## CoNi in P4/mmm
LDA (VWN) results
magnetization M: 1.09 Bohr magnetons per atom
experimental value: CoNi (alloy, Fm-3m): saturation moment per atom 1.235 μB (magnetic induction)

## ThCr2Si2-type BaPd₂As₂(100) slab, 4.5 Å thick film
PBE results
mean distance to the closest neighbouring atom: 2.622 Å
distance between the top and bottom atomic planes of the slab: 2.380 Å
shortest nearest-neighbor distance: 2.509 Å

## L12 Fe₃Ge
PBEsol results
DOS within ~0.2 eV of EF: 0.752 states/eV per atom
spin polarization ratio near the Fermi energy: -62.53 %
largest local spin magnetic moment μ_spin: 2.103 μB
experimental value: ordered moment 2.2 μB (for Fe, by magnetisation measurements)

## Ba₂MnFeO₆ in P4/mmm
r2SCAN results
remark: doubtful: it includes the strain energy of another functional's geometry
heat of formation: -2.32 eV per atom